| formula | symmetry | case | expt. | method | remark | result |
|---|---|---|---|---|---|---|
| Cu4Mg3TeO8 | R-3m | - | - | r²SCAN+rVV10 | - | shear modulus 53 GPa; tensile modulus 140 GPa |
| monoclinic gallium tin oxide Ga4SnO8 | C2/m | - | - | DFT-HSE06 | - | volume per atom 11.6 Å3/atom |
| alamosite (lead(II) metasilicate) | - | - | volume = 14.79 Å³/atom (diffraction) | DFT-HSE06 | - | volume per atom 15.3 Å3/atom |
| cubic magnesium diarsenate | Fd-3m | - | - | HSEsol | - | magnetic moment 0.00 μB per atom |
| orthorhombic vanadium beryllium silicide V3Be2Si | Cmcm | (130) face | - | DFT-r2SCAN | - | electron work function 4.67 eV |
| orthorhombic ZnCu2GeSe2S2 | Pmn2_1 | - | - | DFT-r2SCAN | - | magnetic moment 0.00 μB per atom |
| BaAu4 | P63/mmc | - | - | DFT-r2SCAN | - | magnetic moment 0.00 μB per atom |
| hexagonal Th3Ba2CSb3 | P6_3/mcm | (10-12) face | - | DFT-r2SCAN | - | surface energy 0.52 J/m^2 |
| Ti6C5N2 | P-3m1 | - | - | r²SCAN+rVV10 | - | density 4.80 g/cm³; cohesion energy 6.97 eV atom⁻¹; DOS(E_F) 0.157 per eV per atom |
| monoclinic Lu4Sr2Si9CN16 | Cm | - | - | DFT-r2SCAN | - | magnetic moment 0.00 μB per atom |
| tetragonal W-Ir-Pb compound WIr4Pb | I4/mmm | - | - | DFT-r2SCAN | - | volume per atom 17.9 Å3/atom |
| tetragonal strontium magnesium molybdenum oxide | - | neutral O vacancy | - | DFT-r2SCAN | unsure | vacancy-induced change in total magnetic moment 0.00 μ_B |
| monoclinic Y8As9S7 | Pm | - | - | DFT-r2SCAN | - | formation energy -1.67 eV atom⁻¹ |
| monoclinic lutetium platinum germanide Lu2PtGe6 | C2/m | (11-1) face | - | DFT-r2SCAN | - | surface energy 1.09 J/m^2 |
| orthorhombic AlKTeSe | Fmmm | - | - | r²SCAN+rVV10 | - | density 3.92 g/cm³; energy relative to competing phases 26 meV atom⁻¹; cohesion energy 3.59 eV atom⁻¹ |
| trigonal yttrium silver telluride YAgTe2 | P-3m1 | - | - | r²SCAN+rVV10 | - | shear modulus 15 GPa; tensile modulus 39 GPa |
| K2TaNbTe4 | P-6m2 | - | - | DFT-HSE06 | - | calculated band gap 0.90 eV |
| rhombohedral barium titanium phosphide BaTiP2 | R-3m | - | - | DFT-r2SCAN | - | shear modulus 41 GPa; tensile modulus 105 GPa |
| monoclinic cesium rubidium tin phosphide CsRbSn2P2 | P2_1/m | - | - | DFT-r2SCAN | - | density 4.14 g/cm³; energy relative to competing phases 20 meV atom⁻¹; cohesion energy 2.88 eV atom⁻¹ |
| MgZnBe2Se3S | Pm | - | - | a search for surface states (r²SCAN+rVV10) | may differ on a face or cut of like energy | calculated total in-gap energy width of surface states 0.34 eV; calculated in-gap extent of occupied surface states above the bulk VBM 0.17 eV; calculated intrusion of empty surface bands into the bulk gap 0.17 eV |
| Sr3SiO5 | P4/ncc | interstitial H | - | the study of a defect (r²SCAN, against HSE06's band edges) | - | energy of formation of the defect with the Fermi energy at the gap centre, in the growth limit that favours it 0.98 eV |
| LiAlS2 | I-42d | - | - | DFT-r2SCAN | - | ion-clamped dielectric constant (r²SCAN) 4.00 |
| monoclinic TaSbO5 | P2_1/c | - | - | DFT-r2SCAN | - | density 7.72 g/cm³; energy relative to competing phases 16 meV atom⁻¹; cohesion energy 5.78 eV atom⁻¹ |
| triclinic Ca5Ba3Na2B6N12 | P-1 | (011) face | - | DFT-r2SCAN | may be polar | surface energy 1.19 J/m^2 |